| formula | symmetry | case | functional | remark | result | observed |
|---|---|---|---|---|---|---|
| NiHg$_{3}$ | Fmmm | - | DFT (r2SCAN) | - | ΔH$_{f}$ 0.04 eV/atom | - |
| Cu$_{2}$WO$_{4}$ | P2/c | - | DFT (r2SCAN) | - | calculated density 7.07 g/cc; energy relative to competing phases 36 meV atom⁻¹; cohesive energy of the solid 5.38 eV/atom | - |
| α-CrPO$_{4}$ | - | - | DFT (r2SCAN) | - | cell volume per atom 11.8 Å³/atom | volume 11.74 Å³/atom (diffraction) |
| HgW2S4 | P-3m1 | - | HSE06 with spin-orbit coupling | - | theoretical energy band gap 0.27 eV | - |
| ZrTa$_{2}$SnN | P4/nmm | - | DFT (r2SCAN) | - | ΔH$_{f}$ -0.70 eV/atom | - |
| SrMg$_{2}$Ge$_{2}$ | I4/mmm | pair: Ge Mg | PET-MAD, in a cluster expansion on structures that the potential relaxed and DFT didn't | or higher | disordering temperature from a cluster expansion fitted to a machine-learning potential 4000 K; temperature at which the structure becomes fully disordered in a cluster expansion trained on machine-learning potential energies 4000 K | - |
| Pt5Ga3 | Pbam | (010) surface | DFT (r2SCAN) | - | γ$_{surf}$ 1.29 J m⁻² | - |
| AlB2-type MnB$_{2}$ | - | - | r²SCAN+rVV10 | - | calculated density 5.42 g/cc; energy relative to competing phases 7 meV atom⁻¹; cohesive energy of the solid 5.71 eV/atom; DOS at the Fermi level 0.08 per eV per atom | density 5.3 g/cm³ |
| Gd$_{7}$Cu$_{16}$ZnO$_{32}$ | P1 | - | r²SCAN+U | - | shear modulus 60 GPa; Young's modulus (Y) 160 GPa | - |
| TlNiTi2S6 | P-31m | - | DFT (r2SCAN) | - | calculated density 3.84 g/cc; energy relative to competing phases 64 meV atom⁻¹; cohesive energy of the solid 4.41 eV/atom; DOS at the Fermi level 0.43 per eV per atom | - |
| In4Sb3P | Pmm2 | - | r²SCAN+rVV10 | - | cell volume per atom 32.2 Å³/atom | - |
| Cs$_{4}$Li$_{4}$Cu$_{2}$Ga$_{2}$Se$_{5}$S$_{3}$ | C2 | - | DFT (r2SCAN) | - | bulk modulus 26 GPa | - |
| Na2ThMoO6 | Pna21 | - | hybrid DFT (HSE06) | - | theoretical E$_{g}$^dir 4.43 eV | - |
| Rb2NaPO4 | P213 | - | DFT (r2SCAN) | - | ΔH$_{f}$ -2.34 eV/atom | - |
| Na$_{4}$(BH$_{4}$)$_{3}$Br | P$\bar{4}$2m | - | r²SCAN+rVV10 | - | bulk modulus 24 GPa | - |
| BiHf$_{7}$Si$_{7}$BO$_{32}$ | Pmm2 | - | hybrid DFT (HSE06) | - | theoretical band gap in the presence of spin-orbit coupling 1.71 eV | - |
| PbHg$_{10}$TcTe$_{4}$S$_{8}$ | P1 | - | r²SCAN+rVV10 | - | bulk modulus 39 GPa | - |
| Ac2MgZrTe6 | P21/c | (11-1) surface | r²SCAN+rVV10 | - | γ$_{surf}$ 0.62 J m⁻² | - |
| Mg$_{3}$Zn$_{15}$Ge$_{2}$F$_{40}$ | P$\bar{1}$ | - | derived from HSE06, and from the study of self-trapping (r²SCAN, with the carrier's self-interaction removed), with any spin-orbit correction | - | theoretical E$_{g}$ (incl. any SOC shift) − STH level depth 1.19 eV | - |
| Fe$_{2}$O(PO$_{4}$) | C2/c | - | r²SCAN+U | - | ΔH$_{f}$ -2.08 eV/atom | - |
| brannerite-type ZnV2O6 | C2/m | - | DFT (r2SCAN) | - | bulk modulus 60 GPa | bulk modulus 129 GPa (monoclinic ambient phase, 300 K, high-pressure synchrotron powder XRD) |
| Cu$_{6}$GaGe | R$\bar{3}$m | - | DFT (r2SCAN) | - | calculated density 8.84 g/cc; energy relative to competing phases 43 meV atom⁻¹; cohesive energy of the solid 3.77 eV/atom; DOS at the Fermi level 0.24 per eV per atom | - |
| Ho$_{3}$Er$_{3}$Ta$_{4}$B$_{20}$ | P6/mmm | - | DFT-LDA | - | shear modulus 228 GPa; Young's modulus (Y) 520 GPa | - |
| SrPd$_{5}$Sn$_{3}$ | Cmcm | - | r²SCAN+rVV10 | - | cell volume per atom 20.9 Å³/atom | - |
| V3(PO4)2 | Pca21 | - | r²SCAN+U | - | cell volume per atom 11.6 Å³/atom | - |
| AsSBr | P2$_{1}$/c | (10$\bar{1}$)-oriented surface | r²SCAN+rVV10 | - | γ$_{surf}$ 0.17 J m⁻² | - |
| YHO | Pnma | - | DFT (r2SCAN) | - | shear modulus 71 GPa; Young's modulus (Y) 180 GPa | - |
| Sc$_{6}$GeTe$_{5}$ | C2/m | - | DFT (r2SCAN) | - | bulk modulus 65 GPa | - |
| K$_{12}$Ir$_{4}$O$_{17}$ | Pmm2 | - | DFT (r2SCAN) | - | cell volume per atom 17.7 Å³/atom | - |
| Tl$_{2}$Ge$_{3}$S$_{4}$ | P$\bar{3}$m1 | - | r²SCAN+rVV10 | - | ΔH$_{f}$ -0.25 eV/atom | - |
| Ca$_{4}$Be$_{3}$(SeO$_{4}$)F$_{12}$ | P1 | - | r²SCAN+rVV10 | - | shear modulus 37 GPa; Young's modulus (Y) 95 GPa | - |
| CuZnTiO$_{4}$ | P4$_{1}$22 | - | hybrid DFT (HSE06) | - | ΔH$_{f}$ -2.00 eV/atom | - |